DFT results

Compound & Space group & Theory & Calculated band gap E$_g$ [eV] & measured \\
\hline
chalcopyrite AgGaTe$_2$ & - & r2SCAN & 0.74 & band gap = 1.15 eV \\
YSc(BO$_3$)$_2$ & #148 & HSE06 & 6.61 & - \\
Cd3Te2S & P3m1 & HSE06 & 0.99 & - \\
Rb2LiNbS4 & Fddd & HSE06 & 3.28 & - \\
La$_2$Mn$_2$O$_3$Se$_2$ & #139 & HSE06 & 2.50 & optical gap = 1.56 eV (single crystal, dark exciton) \\
La$_3$InO$_6$ & #36 & HSE06 & 4.28 & - \\
SrIn$_2$I$_8$ & #12 & HSE06 & 2.73 & - \\
AgMg$_2$AlSe$_4$ & #31 & DD-r2SCANH with spin-orbit coupling & 3.65 & - \\